- Ba2Fe2O5 (P4/mmm, #123), spins up-down-up-down: HSE06 largest atomic spin magnetic moment 3.788 μ_B [lab value: BaFeO2.5 (monoclinic vacancy-ordered perovskite, P21/c): ordered moment 4.2 μB (for Fe, 300 K, neutron powder diffraction)]
- VO2 (Pnma): HSE06 largest atomic spin magnetic moment 1.065 μ_B
- FeGe2Mg6 (P-62m, #189): r²SCAN (remark: doubtful: the run may have ended in a false, metastable or unconverged electronic or spin state) largest atomic spin magnetic moment 2.737 μ_B
- H4FeO2Cl2 (C2/m), +3% uniaxial strain along [001]: r²SCAN largest atomic spin magnetic moment 3.640 μ_B
- Cl2CrH4O2 (C2/m, #12), spins parallel: LDA largest atomic spin magnetic moment 3.663 μ_B
- O8Pb2V3 (C2/m, #12), on the lattice of Pb2Ti3O8: HSE06 largest atomic spin magnetic moment 1.028 μ_B
- AgCrI6Rb2 (P-3m1, #164), spins ferromagnetic: LAK largest atomic spin magnetic moment 3.193 μ_B
- BaF6MnZn (P312, #149): HSE06 largest atomic spin magnetic moment 4.645 μ_B
- C8H20AsLiO4 (C2/c, #15), at 12 GPa: rVV10 (remark: doubtful: two programs disagree under rVV10) largest atomic spin magnetic moment 0.762 μ_B
- Cu3MnS2Se2 (Cmm2, #35): HSE06 largest atomic spin magnetic moment 3.232 μ_B
- FeNa2S4Sn (Fmm2, #42), on the lattice of Ag2FeSnS4: LDA largest atomic spin magnetic moment 2.920 μ_B
- Ba2GdNbO6 (Fm-3m, #225): PBEsol largest atomic spin magnetic moment 6.755 μ_B
- MnO4Pt (C2/m, #12): mBJ largest atomic spin magnetic moment 2.574 μ_B
- Ca3NiVO6 (R-3c): HSE06 (remark: doubtful) largest atomic spin magnetic moment 1.674 μ_B
- CrSiSe3 (R-3): rev-vdW-DF2 largest atomic spin magnetic moment 2.957 μ_B
- CoMoRu (P63/mmc, #194), on the lattice of TaRuCo: r2SCAN-L largest atomic spin magnetic moment 0.005 μ_B
- Fe7Mn3Ni2Pd2 (P4mm, #99): GAM (remark: doubtful: the result may owe much to the strain of another method's geometry) largest atomic spin magnetic moment 3.136 μ_B
- Cs2F5Mn (P4/mmm, #123), +1% biaxial strain in the (001) plane: r²SCAN (remark: not the ground state) largest atomic spin magnetic moment 3.303 μ_B
- BaF6NaV (P312, #149), +1% biaxial strain in the (0001) plane, other dimensions held: r²SCAN largest atomic spin magnetic moment 1.859 μ_B, total energy per atom referenced to zero strain 0.627 meV per atom, mean in-plane normal stress in the tension-positive convention 1.154 GPa
- C16H24F4CuN2 (C2): r²SCAN largest atomic spin magnetic moment 0.747 μ_B
- F6KMnV (P312, #149): HSE06 largest atomic spin magnetic moment 4.646 μ_B
- wolframite-type MnMoO4, -2.25% biaxial strain in the (001) plane, other dimensions held: MS-PBEl largest atomic spin magnetic moment 4.337 μ_B, total energy per atom referenced to zero strain 8.338 meV per atom, mean in-plane normal stress in the tension-positive convention -5.523 GPa
- BiNi2O8Sb (Immm, #71), on the lattice of Fe2BiSbO8: PBEsol (remark: doubtful) largest atomic spin magnetic moment 0.284 μ_B
- Br2Mn (C2/m, #12): LDA largest atomic spin magnetic moment 4.737 μ_B [lab value: Br2Mn (CdI2 type, P-3m1): ordered moment 5 μB (for Mn)]